Simulation summary

monoclinic lanthanum tantalate
functional: PBEsol, harmonic
minimum PBEsol ω_opt at Γ (< 0 if imaginary): 37 1/cm
highest zone-centre vibrational frequency in PBEsol neglecting LO–TO splitting: 851 1/cm
PBEsol-calculated frequency of the lowest-lying cell-doubling phonon (negative for an unstable mode): 29 1/cm
most negative phonon frequency (PBEsol, 0 if no imaginary modes): 0 1/cm
upper edge of the PBEsol phonon spectrum: 852 1/cm
⟨ω_ph⟩ from PBEsol: 329 1/cm
observed: highest zone-centre phonon 832 cm⁻¹ (polycrystal, 97.5% dense, infrared reflectivity fit)

Re10Ta5TiN24 (C2/m)
functional: PBEsol, harmonic
minimum PBEsol ω_opt at Γ (< 0 if imaginary): 51 1/cm
highest zone-centre vibrational frequency in PBEsol neglecting LO–TO splitting: 836 1/cm
PBEsol-calculated frequency of the lowest-lying cell-doubling phonon (negative for an unstable mode): -81 1/cm
most negative phonon frequency (PBEsol, 0 if no imaginary modes): -81 1/cm
upper edge of the PBEsol phonon spectrum: 836 1/cm

nickel (Ni) (P63/mmc)
functional: PBEsol, harmonic
minimum PBEsol ω_opt at Γ (< 0 if imaginary): 106 1/cm
highest zone-centre vibrational frequency in PBEsol neglecting LO–TO splitting: 311 1/cm
PBEsol-calculated frequency of the lowest-lying cell-doubling phonon (negative for an unstable mode): 59 1/cm
most negative phonon frequency (PBEsol, 0 if no imaginary modes): 0 1/cm
upper edge of the PBEsol phonon spectrum: 311 1/cm
⟨ω_ph⟩ from PBEsol: 212 1/cm